Computed values

According to LDA, AlB2-type B2Y (P6/mmm, #191) has a density of states within about 0.4 eV of the Fermi level of 0.343 states/eV per atom.
According to GGA-PBEsol, Heusler LiPd2Ge (Fm-3m) has a density of states within about 0.2 eV of the Fermi level of 0.443 states/eV per atom and a mean Fermi velocity of 7.204 10⁵ m/s.
According to GGA-PBEsol, BGaP2 (P-4m2, #115) (at the lattice parameters of GaBAs2) (remark: doubtful) has a static dielectric constant of 13.1.
According to PBE0@PBE, Cl4K2Pd (P4/mmm, #123) has a theoretical band gap of 3.77 eV. Measurements on it find an optical gap of 1.83 eV (single crystal, 8 K, optical absorption).
According to GGA-PBEsol, B8Mg3Ti (P6/mmm, #191) has an elastic constant C33 of 300.0 GPa, an elastic constant C44 of 109.0 GPa, a highest zone-centre vibration of the computed cell of 826.5 cm⁻¹, an energy of mixing from MgB2 and TiB2 in the P6/mmm structure of 58.65 meV/atom, a Poisson's ratio (Hill average) of 0.167 and a longitudinal speed of sound in a polycrystal of 10.95 km/s.
According to r²SCAN, BCNiY (P4/nmm, #129) has a volume of 12.0 Å³/atom.
At the PET-OMat-S (machine-learned potential) level, CsCl-type RuSi (Pm-3m, #221) (remark: without LO-TO splitting) shows a highest zone-center phonon frequency of 230 cm-1.
According to GLLB-SC, rutile O2Sn (P42/mnm, #136) (at 3 GPa) has a hole mass (harmonic mean over directions) of 1.548 m_e.
At the GGA-PBEsol level, hexagonal diamond Si (P63/mmc) (-1.5% biaxial strain in the (10-10) plane) shows a bulk modulus of 102 GPa. In experiments on unstrained Si (cubic, Fd-3m), the bulk modulus is 100 GPa.
At the PBE0 level, delafossite CuInO2 shows a theoretical smallest direct gap of 3.436 eV.
At the GGA-PBEsol level, TaTiAl2 (P4/mmm) (1 + 1 superlattice) shows a volume of 16.1 Å³/atom.
According to HSE06@PBE, zincblende OZn has a theoretical band gap of 2.44 eV. Measurements on OZn (F-43m) find a band gap of 3.27 eV (zinc blende).
At the GGA-PBEsol level, Co6TaTi (P-6m2, #187) shows a bulk modulus of 256 GPa.
At the PET-OMat-S (machine-learned potential) level, ScInAl2N4 (R3m) shows an elastic constant C44 of 108.0 GPa, a Poisson's ratio (Hill average) of 0.248, a longitudinal speed of sound in a polycrystal of 8.341 km/s, a transverse speed of sound in a polycrystal of 4.831 km/s and an elastic Debye temperature of 732.7 K.
According to r²SCAN, rock-salt ScAs (Fm-3m) (at 2 GPa) has an electron-phonon coupling constant λ of 0.099 and an electrons' mean free path at 300 K of 32.57 nm.
According to GGA-PBEsol, body-centered cubic Rb has a volume of 86.6 Å³/atom. Measurements on it find a volume of 88.70 Å³/atom (90 K, diffraction).